DFT results

SrB₈O₇N₄ (P1)
functional: r²SCAN
volume: 10.6 Å^3/atom

Ba₄Co₃O₉ (barium cobalt oxide) (Imm2)
functional: r²SCAN+U
E_f: -2.11 eV per atom

NbI5 (I4)
functional: r²SCAN+rVV10
E_f: -0.48 eV per atom
expt.: NbI5 (phase not stated): formation enthalpy = -270 kJ/mol (298 K)

Cu2Co9O11 (P-3m1)
functional: r²SCAN+U
remark: the magnetic order is undecided
largest site-resolved magnetic moment: 2.61 μB
saturation magnetization: 0.00 T
magnitude of the spin polarisation of the Fermi-level density of states: 0.0 %
energy gain of the FM state over the most stable alternative spin configuration: -39 meV per magnetic atom

RaIn₂Te₄ (radium indium telluride) (I422)
functional: r²SCAN+rVV10
E_f: -0.93 eV per atom

K₂Sr₂NF₃ (R3̄m), start: HSE06
functional: G0W0 from HSE06
minimum direct energy gap Eg from HSE06-based G₀W₀: 3.55 eV
minimum direct gap minus fundamental gap (G0W0 on HSE06): 0.11 eV

CoSnO3 (R-3)
functional: r²SCAN+U
E_f: -1.65 eV per atom

GdCl₂ (gadolinium chloride) (P6₃/mmc)
functional: r²SCAN+rVV10
density: 4.86 g cm⁻³
cohesive energy (E_coh): 4.73 eV per atom

TaW intermetallic (Pm3̄m)
functional: r²SCAN
volume: 16.8 Å^3/atom

BaMg₂Cd₂Te₅ (barium magnesium cadmium telluride) (P4̄m2)
functional: GGA-PBEsol
E_f: -0.80 eV per atom

Cr₂VO₇ (chromium vanadium oxide) (P2₁)
functional: r²SCAN+U
largest site-resolved magnetic moment: 2.26 μB
saturation magnetization: 0.00 T
energy gain of the FM state over the most stable alternative spin configuration: -5 meV per magnetic atom

Pd₂Zn intermetallic (Pnma)
functional: r²SCAN
density: 10.75 g cm⁻³
decomposition energy (negative if stable): -22 meV per atom
cohesive energy (E_coh): 3.70 eV per atom
DOS at the Fermi level: 0.23 per eV per atom

TaVI₆ (tantalum vanadium iodide) (P3̄1m)
functional: HSE06
theoretical minimum direct energy gap: 0.80 eV

LuFeNi intermetallic (Imma)
functional: r²SCAN
volume: 15.2 Å^3/atom

Hf2WO7 (P-1)
functional: GGA-PBE
volume: 12.7 Å^3/atom

NiRe₂O₆ (nickel rhenium oxide) (P4₂/mnm)
functional: r²SCAN
spin polarisation of the current along its most favourable direction: 0.0 %
max. AM spin splitting: 0.00 eV
average AM spin splitting: 0.000 eV

LaOBr (R3̄m)
functional: vdW-DF3-opt2
E_f: -3.04 eV per atom

RbMnCl₃ (rubidium manganese chloride) (P6₃22)
functional: r²SCAN+U
magnetic moment per atom: 0.00 μ_B/atom

CrReO6 (P1)
functional: r²SCAN
volume: 13.2 Å^3/atom

H₂Br₃ (P1̄)
functional: r²SCAN+rVV10
E_f: -0.19 eV per atom

KAcSn₂O₆ (potassium actinium tin oxide) (P4/mmm)
functional: r²SCAN+rVV10
volume: 13.6 Å^3/atom

BaV(PO₄)₂ (C2/m)
functional: r²SCAN+rVV10
volume: 13.3 Å^3/atom

rock-salt CoO (Fm-3m)
functional: r²SCAN+U+rVV10
volume: 9.6 Å^3/atom
expt.: volume = 9.65 Å³/atom (diffraction)

Pd₇Pt₂Pb intermetallic (Cmmm)
functional: GGA-PBE
density: 13.81 g cm⁻³
decomposition energy (negative if stable): 26 meV per atom
cohesive energy (E_coh): 4.10 eV per atom
DOS at the Fermi level: 1.57 per eV per atom

KAuS (potassium gold sulfide) (Cmcm)
functional: rev-vdW-DF2
E_f: -0.79 eV per atom

TiB₂ (titanium boride) (I4₁/amd)
functional: r²SCAN
volume: 8.4 Å^3/atom
expt.: TiB2 (P6/mmm): volume = 8.59 Å³/atom (diffraction)

Lu₂IrAl intermetallic (Fm3̄m)
functional: GGA-PBE
density: 11.64 g cm⁻³
decomposition energy (negative if stable): 142 meV per atom
cohesive energy (E_coh): 5.40 eV per atom
DOS at the Fermi level: 0.46 per eV per atom

BiMgO₂Cl (P4mm)
functional: r²SCAN+rVV10
density: 5.63 g cm⁻³
decomposition energy (negative if stable): 61 meV per atom
cohesive energy (E_coh): 4.31 eV per atom

Y₂Rh₅B₂ (yttrium rhodium boride) (R3̄m), nonmagnetic calculation
functional: r²SCAN
density: 8.95 g cm⁻³
cohesive energy (E_coh): 6.11 eV per atom
DOS at the Fermi level: 0.39 per eV per atom

KPbAs (P63mc)
functional: GGA-PBE
E_f: -0.34 eV per atom

YPd2 (Fd-3m)
functional: r²SCAN
E_f: -0.81 eV per atom

CsBi(SO₄)₂ (P321)
functional: r²SCAN+rVV10
E_f: -1.69 eV per atom